DFT results

compound; symmetry; system; theory; result; measured
FeMg3Sc4; No. 123; -; r2SCAN; E_f -0.03 eV/atom; -
AsInSe; No. 62; -; r²SCAN+rVV10; "phononic thermal conductivity κ_ph parallel to the crystallographic a axis at 300 K from the BTE at the r2SCAN level 4.21 W/m-K; lattice contribution to the thermal conductivity along b at 300 K (Boltzmann transport, r2SCAN meta-GGA) 10.88 W/m-K; κ_L along c at 300 K (r2SCAN-BTE) 0.95 W/m-K; phonon mean free path at which the normalized cumulative κ_L reaches 0.5 (BTE with r2SCAN, T = 300 K) 49.0 nm; average LTC at 300 K excluding isotope scattering, from r2SCAN Boltzmann transport calculations 5.38 W/m-K; four-phonon contribution to the total scattering rate of heat-carrying phonons at 300 K (BTE, r2SCAN) 9.6 %"; -
MgO10V4; No. 38; -; HSE06; theoretical energy band gap 1.90 eV; -
GaSc4Te(100) surface; No. 62; -; r2SCAN; electron work function 2.82 eV; -
CdGe2MgP4; No. 82; -; HSE06, with r²SCAN's spin-orbit correction; theoretical photodiode E_g 2.18 eV; -
K3Cu3As2; R-3m; -; HSE06; theoretical minimum direct energy gap 2.05 eV; -
HgLi2SiTe4; No. 121; -; r2SCAN; "shear modulus μ 12 GPa; E 32 GPa"; -
tetragonal MoNiO6Sr2; -; -; r²SCAN+U; "maximum atomic magnetic moment μ_max 1.70 μB; spontaneous magnetization 0.00 T; energy advantage of parallel spin alignment over the best alternative arrangement -17 meV per magnetic atom"; ordered moment = 1.88 μB (for Ni, at 20 K, by neutron diffraction, on a powder)
Na2O9Te4; No. 2; -; r2SCAN; theoretical minimum direct energy gap 3.65 eV; -
Ba2FeO5Y; No. 14; -; r²SCAN+U; "density ρ 5.51 g/cm3; energy relative to the most stable decomposition products -6 meV atom⁻¹"; -
Mg2SSe; No. 115; -; Boltzmann equation in r²SCAN; "fractional contribution of intermode tunnelling to κ_ph at T = 300 K from the phonon Boltzmann equation in r2SCAN 0.32 %; lattice thermal conductivity anisotropy ratio κ_max/κ_min at 300 K (BTE, r2SCAN) 1.29; worst-direction phonon thermal conductivity k_ph at 300 K (Boltzmann transport, r2SCAN) 17.10 W/m-K; average relative linewidth ⟨Γ/ω⟩ at 300 K from the r2SCAN phonon Boltzmann equation 0.71 %; mean phonon thermal conductivity at 300 K calculated with the r2SCAN functional 20.39 W/m-K"; -
Ba3InN; P4/mbm; -; r2SCAN; volume per atom 35.1 Å^3/atom; -
Au2BaGeSe4; No. 23; -; r²SCAN+rVV10; r2SCAN Boltzmann-transport lattice thermal conductivity κ_l along the best-conducting direction at 300 K 1.45 W/m-K; -
Tb2Rh4In3; Cmce; -; r2SCAN; "density ρ 10.15 g/cm3; energy relative to the most stable decomposition products 51 meV atom⁻¹; DOS at E_F 0.44 per eV per atom"; -
CoGaLa2O6; No. 148; -; r²SCAN+rVV10; volume per atom 11.2 Å^3/atom; -
rock salt OSr; -; -; full matrix elements in PBEsol, on HSE06's bands; hole mobility calculated with full matrix elements 8 cm²/(V s); -
Nb2O9Pb3Zn; No. 8; -; r2SCAN; volume per atom 13.7 Å^3/atom; -
AgSbY(111) surface; No. 216; -; r²SCAN+rVV10; surface energy 0.63 J m-2; -
Ca3LiO6Os; No. 167; -; r2SCAN; "density ρ 5.17 g/cm3; energy relative to the most stable decomposition products -27 meV atom⁻¹; atomization energy per atom 5.52 eV/atom"; -
Au4Si; I-42m; -; r2SCAN; volume per atom 18.0 Å^3/atom; -
MgO5V2(100) surface; No. 63; -; r²SCAN+rVV10; surface energy 1.17 J m-2; -
AlInSrTe4; No. 125; -; r2SCAN; "density ρ 4.90 g/cm3; energy relative to the most stable decomposition products -5 meV atom⁻¹; atomization energy per atom 3.38 eV/atom"; -
Al4CuInS8(01-12) surface; No. 160; -; r2SCAN; surface energy 0.38 J m-2; -
BaInSn; No. 156; -; r2SCAN; volume per atom 35.6 Å^3/atom; -
InO6Y3; No. 58; -; r2SCAN; "shear modulus μ 70 GPa; E 185 GPa"; -
BaBi2O4; No. 12; gap: own, wavelength: 532, pitch: 239, height: 266; Meep, on r²SCAN; efficiency η of a metalens zone (λ = 532 nm) 40 %; -
rock-salt ZrC; Fm-3m; -; r2SCAN; "spectral width of the hyperbolic region 0.00 eV; C* (CIE L*C*h) 5; CIELAB lightness 72; a* 1; b* 5; lowest plasma energy E_p over electric-field directions 3.25 eV"; -
MgTc; No. 221; -; r²SCAN+rVV10; volume per atom 16.4 Å^3/atom; -
orthorhombic AlPdY; -; -; r2SCAN; "density ρ 6.21 g/cm3; energy relative to the most stable decomposition products -47 meV atom⁻¹; atomization energy per atom 4.85 eV/atom; DOS at E_F 0.44 per eV per atom"; -
Br2I2Nb; No. 71; -; r²SCAN+rVV10; r2SCAN Boltzmann-transport lattice thermal conductivity κ_l along the best-conducting direction at 300 K 2.74 W/m-K; -
AsLiO6Te; No. 163; -; r2SCAN; B_0 83 GPa; -
chalcopyrite As2MgSi; No. 122; temperature: 300; Boltzmann equation in the hybrid HSE06; "direction-averaged lattice thermal conductivity κ_lat at 300 K from the HSE06 phonon BTE 19.97 W/m-K; HSE06 Boltzmann-transport lattice thermal conductivity κ_l along the poorest-conducting direction at 300 K 19.94 W/m-K; ratio of maximum to minimum directional lattice thermal conductivity at 300 K from the Boltzmann transport equation with HSE06 1.00; HSE06-BTE average phonon linewidth normalized by frequency at 300 K 0.53 %; proportion of lattice thermal conductivity due to interband phonon tunnelling at 300 K (Boltzmann transport, HSE06) 0.63 %"; -